First-principles data

Q: What does r2SCAN give for a neutral Ga vacancy (V_Ga) in hexagonal Zr2Ga [P63/mmc] (36-atom cell)?
A: The average displacement of first-nearest-neighbor atoms away from the defect site is -0.011 Å and the maximum host-atom displacement is 0.262 Å.

Q: What does LDA give for tetragonal Sr4Ca4Si3Ge [I4mm] (remark: doubtful: the gap is so narrow that the bands may be inverted)?
A: The hole effective mass mh* harmonically averaged over directions is 0.308 m₀.

Task: estimate the vdW-DF result for orthorhombic ordered HgS0.125Te0.875 [Fmm2].
Answer: theoretical highest occupied to lowest unoccupied eigenvalue gap 0.000 eV

Task: estimate the r2SCAN result for AlB2-type MnB2 (remark: not the ground state).
Answer: density of states N(E) averaged over approximately EF ± 0.4 eV 0.405 states/eV per atom, spin polarization around the Fermi energy 42.76 % and largest atomic spin magnetic moment 2.896 μB
Experimentally, MnB2 (P6/mmm) has an ordered moment of 2.6 μB (for Mn, by neutron diffraction).

Q: What does r2SCAN+D4 give for BaCu2S2 [Pnma]?
A: The theoretical electronic band gap is 1.3 eV.
When BaCu2S2 (Pnma) is measured, the band gap is 2.3 eV (α).

Task: estimate the HSE06 result for a neutral Pd-on-Ru antisite in RuPt4Pd3 [I4/mmm] (32-atom cell).
Answer: density of states N(E) averaged over approximately EF ± 0.4 eV 1.060 states/eV per atom

Q: What does SCAN+rVV10 give for Ca substituting for Mg (site 1 of 5) in Mg12PdIn3 [P4/mmm] (4.17% Ca)?
A: The density of states N(E) averaged over approximately EF ± 0.4 eV is 0.410 states/eV per atom.

Task: estimate the HSEsol result for a neutral O vacancy (V_O) (4-fold site) in orthorhombic BaH4O3 [Pmc21] (32-atom cell).
Answer: theoretical maximum gap around the Fermi energy 6.108 eV and theoretical highest occupied to lowest unoccupied eigenvalue gap 6.108 eV

Task: estimate the r2SCAN result for orthorhombic CrRh [Cmmm].
Answer: mean atomic volume 13 A^3/atom

Q: What does HSE06 give for the (110) surface of NiAl5 [P4/mmm] (3.9 Å film)?
A: The theoretical electronic band gap is 0.0 eV.

Task: estimate the r2SCAN result for the (010) surface plane of orthorhombic Co2Ni3As2 [Ibam] (11.0 Å film).
Answer: magnetization M 0.4 μ_B/atom

Task: estimate the r2SCAN+D3(BJ) result for monoclinic TaPtSe3Te [Cm].
Answer: enthalpy of formation -0.5 eV atom⁻¹

Task: estimate the r2SCAN+SOC result for a neutral Y-on-Al antisite (Y_Al) in tetragonal Y2ZnAl [P4/mmm] (32-atom cell, from the pure elements) (remark: doubtful: it includes the strain energy of another functional's geometry).
Answer: energy of formation 2.0 eV

Q: What does PET-OMAD-S (machine-learned potential) give for a neutral Pd vacancy (V_Pd) (8-fold site) in rhombohedral Ti3Pd4 [R-3] (28-atom cell, Ti-rich)?
A: The energy of formation is 0.7 eV.

Q: What does PBEsol give for the (10-10) surface plane of hexagonal Ca3ZnAl3Ge2 [P-62m] (12.1 Å film)?
A: The specific surface energy is 1.0 J m-2.

Q: What does PET-MAD-S 1.6 (machine-learned potential) give for YAgSSe [P21]?
A: The bulk modulus is 62 GPa.

Q: What does SCAN+rVV10 give for the (010) surface plane of monoclinic SrSbO2Cl [P21/m] (4.2 Å film)?
A: The ionization potential (IP) is 6.2 eV.

Q: What does r2SCAN give for Mn at the Ti position (Mn_Ti) in tetragonal Ti2In5 [P4/mbm] (1 in 8) (remark: doubtful: the cells may be in different spin or electronic states, so their differences needn't come from the stated change)?
A: The ΔE_sub is 0.5 eV.

Task: estimate the PBEsol result for the (001) surface of NiCu [I41/amd] (5.2 Å film).
Answer: mean distance to the closest neighbouring atom 2.442 Å, slab thickness between the outermost nuclei 3.505 Å and separation of the closest pair of atoms 2.421 Å

Q: What does r2SCAN+rVV10 give for F at the O position (F_O) (4-fold site) in cubic Ba3Fe2O5Br2 [I213] (1 in 10) (remark: not the ground state)?
A: The net spin magnetization integrated over the cell is 19 μB and the largest atomic spin magnetic moment is 3.715 μB.

Q: What does PBEsol+DMFT give for C at the N position (C_N) (site 2 of 2) in hexagonal Hf4CrN3 [P63/mmc] (16.7% C)?
A: The largest local d moment surviving at long times in the paramagnet is 3.037 μB and the maximum equal-time d-shell moment is 3.456 μB.

Task: estimate the r2SCAN result for a neutral F vacancy (V_F) in low-cristobalite BeF2 (48-atom cell).
Answer: theoretical maximum gap around the Fermi energy 5.205 eV and theoretical highest occupied to lowest unoccupied eigenvalue gap 2.654 eV

Task: estimate the r2SCAN result for Bi substituting for Se (site 7 of 7) in a sheet of Sn4SSe7 (1 in 21).
Answer: lattice parameter a 3.797 Å, unit-cell edge length b 13.31 Å, distance between the outermost atomic planes 3.685 Å, doped-site bond distance d_avg, averaged over the 3 nearest neighbours 2.999 Å and relative variation of the area per atom 0.198 %

Q: What does LDA give for a two-dimensional crystal of monoclinic CoSeBr [C2/m] (3 layers)?
A: The ionization potential (IP) is 5.2 eV.